First-principles data

According to LDA, Ga4PSb3 (space group Amm2) (on the lattice of Ga4AsSb3) has a theoretical energy band gap of 0.00 eV.
At the revTPSS level, Nb2KNaO6 (space group R3, rhombohedral) shows a theoretical energy band gap of 2.31 eV.
According to r2SCAN, GeSi2N4 (space group Imma) has a theoretical energy band gap of 2.48 eV.
At the PBE0@PBE level, a sheet of BiSbS3 shows a theoretical energy band gap of 2.47 eV.
According to HSE06, AlBP2 (space group P-62m, hexagonal) has a theoretical energy band gap of 0.00 eV.
According to PBE, CoFe2 (space group R32, rhombohedral) has a theoretical energy band gap of 0.00 eV.
According to PBE0@PBE, WMoSe4 (space group P-6m2) (+3.6% shear strain between [1-100] and [11-20]) has a theoretical energy band gap of 1.85 eV. Experimentally, Mo0.5W0.5Se2 (monolayer, P63/mmc) has an optical gap of 1.57 eV (monolayer, 300 K, photoluminescence).
At the GW (G0W0 from PBE) level, GeSiO4 (space group Cmmm, orthorhombic) shows a theoretical energy band gap of 5.05 eV.